Hg3S2Se [P3m1], with the lattice vectors of Cd3S2Se | MACE-MPA-0+D3(BJ) (machine-learned potential) (remark: without LO-TO splitting) | ω_max(Γ): 273 1/cm
InGaAsSb [Pmm2], -1.5% uniaxial strain along [010] | BLYP | V/N: 32 Å3/atom
AlCu [Pm-3m] | LDA (remark: doubtful: the cell is unstable against strain in DFT) | c11: 126.3 GPa | c12: 151.4 GPa | c44: 65.81 GPa
MnCoNiSi [F-43m] | SevenNet-l3i5 (machine-learned potential) | c11: 194.9 GPa | c12: 227.4 GPa | c44: 101.0 GPa
Fe6MnPt [P4/mmm] | PBE (remark: doubtful: it includes the strain energy of another functional's geometry) | formation energy per atom: 0.0 eV per atom
N2NbTi [P4/mmm] | r²SCAN | density of states within about 0.4 eV of the Fermi energy: 0.443 states/eV per atom
TaHfSi2 [P21/m] | PET-MAD-S 1.6 (machine-learned potential) | formation energy per atom: -0.7 eV per atom
Bi3SbSe3Te3 [R3m] | r2SCAN+D4 | formation energy per atom: -0.3 eV per atom
Sr4CuNiO6 [Cmcm] | r²SCAN | magnetization M: 0.0 μ_B/atom
AuCsSe [Cmcm], +1.2% uniaxial deformation along [100] | PBE | V/N: 40 Å3/atom [measured: unstrained AuCsSe (Cmcm): volume = 35.34 Å³/atom (diffraction)]
AlAsGaSb [R3m], -2% uniaxial deformation along [0001] | HSE06@PBE | calculated electronic band gap: 1.0 eV
InLiS2 [P3m1] | LDA | directional harmonic mean hole mass ⟨1/mh*⟩⁻¹: 0.720 m0 | G_Hill: 15.54 GPa | E_VRH: 41.46 GPa | c11: 74.13 GPa | c12: 38.75 GPa
Li2FeTe2 [P-4m2], -1% biaxial strain in the (001) plane | PBEsol (remark: not the ground state) | V/N: 24 Å3/atom
Ge2O8SiW [P3m1] | LDA (remark: doubtful: it includes the strain energy of another functional's geometry) | formation energy per atom: -1.9 eV per atom
CSnTeZn [I2_12_12_1], +1% (001) biaxial strain | PBE | length of lattice vector a: 5.429 Å | unit cell dimension b: 5.548 Å | lattice parameter c: 12.03 Å | density ρ: 5.933 g cm⁻³ | average distance from each atom to its closest neighbor: 2.314 Å | minimum first-shell coordination distance d_min of Sn: 2.239 Å
HfO6Pb2Sn [P4/mmm] | SevenNet-0 (machine-learned potential) (remark: without LO-TO splitting) | ω_max(Γ): 724 1/cm
L12 Au3Ni, under 4 GPa | r²SCAN (remark: doubtful) | density of states within about 0.2 eV of the Fermi energy: 0.553 states/eV per atom
Sc3InAl2N6 [Cm], +1.5% biaxial strain in the (001) plane | PBEsol | V/N: 11 Å3/atom
CHfN2Zr2 [P3m1] | SevenNet-l3i5 (machine-learned potential) | bulk elastic modulus: 243 GPa
NbW3Se8 [P-6m2] | PET-OMat-S (machine-learned potential) (remark: doubtful: it includes the strain energy of another functional's geometry) | formation energy per atom: -0.6 eV per atom
LaNbO6Sr2 [P4/mmm] | optB86b-vdW | calculated electronic band gap: 0.0 eV
GeSe2, 2D form | PBEsol | vacuum work function: 5.5 eV
In3Cu5O4 [Pm], at 2 GPa | PBE (remark: doubtful: so small a gap may close between the k-points) | calculated electronic band gap: 0.0 eV
In4SSeTe2 [Fmm2], -1% (010) biaxial strain | PET-OMat-S (machine-learned potential) | V/N: 31 Å3/atom
CNNbZr [R3m], +1% uniaxial deformation along [11-20] | PET-MAD-S 1.6 (machine-learned potential) | strain energy per atom: 1.170 meV per atom | uniaxial stress σ (positive in tension): 3.305 GPa
ordered In0.125Al0.875N [P4/mmm] | r²SCAN | calculated electronic band gap: 3.0 eV
ordered Zr0.5Hf0.5Si [Pmmm], with the lattice vectors of ZrTiSi2 | r²SCAN (remark: doubtful) | density of states within about 0.2 eV of the Fermi energy: 0.353 states/eV per atom
Ga2InP3 [P6_3mc] | GFN1-xTB (tight binding) | G_Hill: 35.23 GPa | E_VRH: 90.84 GPa | c11: 119.4 GPa | c12: 49.56 GPa | c13: 39.27 GPa | c33: 153.4 GPa
AsBCa3O3 [P6_3/mmc] | PBE | bulk elastic modulus: 63 GPa
CsGaS2-mC16, -0.5% uniaxial deformation along [010] | PBE | maximum first-shell S–neighbour separation r_max: 2.326 Å | average strain perpendicular to the loading direction: 0.134 %
In2CuSn [C2/m], at 2 GPa | PBEsol | V/N: 21 Å3/atom
B6Ba2NiO12 [R-3] | PBE (remark: doubtful) | average electron effective mass: 5.39 m0